First-principles data

Q: What does PBEsol give for Ag substituting for Au (next to 5 In and 3 Sb) in Au2In3Sb [R3m] (1 in 8)?
A: The lattice constant a is 4.646 Å, the c-axis length is 23.06 Å, the doped-site bond distance d_avg, averaged over the 8 nearest neighbours is 2.876 Å and the volume change per atom is 0.140 %.

Task: estimate the PBE result for Ca2SnO4 [Pbam, no. 55].
Answer: lattice constant a 5.793 Å, b-axis length 9.825 Å and c-axis length 3.303 Å
In the lab, it shows a = 5.754, b = 9.702, c = 3.266 Å (diffraction, on the paper's own axes).

Q: What does rVV10 give for an I dopant on a Te site (site 1 of 4) in trigonal GeSb4Te7 (1/28 substitution)?
A: The lattice constant a is 4.400 Å, the c-axis length is 23.88 Å, the doped-site bond distance d_avg, averaged over the 3 nearest neighbours is 3.247 Å and the volume change per atom is 0.734 %.

Task: estimate the r2SCAN result for a Bi dopant on a Ti site (site 1 of 3) in HfTi5N6 [P-1, no. 2] (1/15 substitution).
Answer: lattice constant a 3.077 Å, b-axis length 6.152 Å, c-axis length 6.881 Å, doped-site bond distance d_avg, averaged over the 6 nearest neighbours 2.316 Å and volume change per atom 4.003 %

Task: estimate the r2SCAN result for Al4PBi2Sb [P3m1, no. 156].
Answer: lattice constant a 4.290 Å and c-axis length 14.19 Å

Q: What does PBEsol give for Ga3Al5N3As5 [Cm, no. 8]?
A: The lattice constant a is 23.37 Å, the b-axis length is 3.812 Å and the c-axis length is 6.635 Å.

Task: estimate the PBEsol result for an O dopant on a N site in θ-TaN [P-6m2, no. 187] (x_O = 5.56%).
Answer: lattice constant a 2.925 Å, c-axis length 2.877 Å, doped-site bond distance d_avg, averaged over the 6 nearest neighbours 2.242 Å and volume change per atom 0.087 %

Q: What does PBE give for a Cu dopant on a Zn site (site 2 of 2) in CdZnO2 [P3m1, no. 156] (1/8 substitution)?
A: The lattice constant a is 3.449 Å, the c-axis length is 11.29 Å, the doped-site bond distance d_avg, averaged over the 4 nearest neighbours is 2.043 Å and the volume change per atom is -0.159 %.

Q: What does r2SCAN give for a Mg dopant on an Al site in AlN (1/18 substitution)?
A: The lattice constant a is 3.125 Å, the c-axis length is 4.974 Å, the doped-site bond distance d_avg, averaged over the 4 nearest neighbours is 2.036 Å and the volume change per atom is 1.284 %.

Task: estimate the PBE result for In2GaAlAs4 [Pmm2].
Answer: lattice constant a 4.210 Å, b-axis length 8.420 Å and c-axis length 5.964 Å

Task: estimate the rev-vdW-DF2 result for hexagonal graphite (C).
Answer: lattice constant a 2.466 Å and c-axis length 6.639 Å
As measured, it has a = 2.46, c = 6.74 Å (graphite).

Q: What does PBEsol give for Ge substituting for Pb in Li6PtPb2 [P-62m] (1 in 6)?
A: The lattice constant a is 7.710 Å, the c-axis length is 3.103 Å and the volume change per atom is -2.484 %.